tetragonal Ag₃Ti₃O (P4/mmm) / DFT-r2SCAN / volume 15.1 Å³/atom
monoclinic GaAgTeSe (Cc) / r²SCAN+rVV10 / mean electron mass 0.10 m_e
Mo2C (P63/mmc) / DFT-r2SCAN / energy of formation 0.27 eV/atom; vs experiment: Mo2C (phase not stated): formation enthalpy -10.9 kcal/mol (298 K)
hexagonal NbKSe₂ (P6₃/mmc) / DFT-r2SCAN / energy of formation -1.18 eV/atom
CaCN2 (R-3m) / PBEsol, at 300 K with vibrations / volume at 300 K with vibrations by PBEsol 14.46 Å³ per atom; vs experiment: volume 14.54 Å³/atom (diffraction)
Sn2Sb3Te2 (R-3m) / DFT-r2SCAN / energy of formation 0.00 eV/atom
tetragonal RhKAs (P4/nmm) / DFT-r2SCAN / phonon-limited resistivity at 300 K 40.1 μΩ cm
tetragonal Ga₂Ca₄N₃H (P4mm) / r²SCAN+rVV10 / net moment 0.00 μB/atom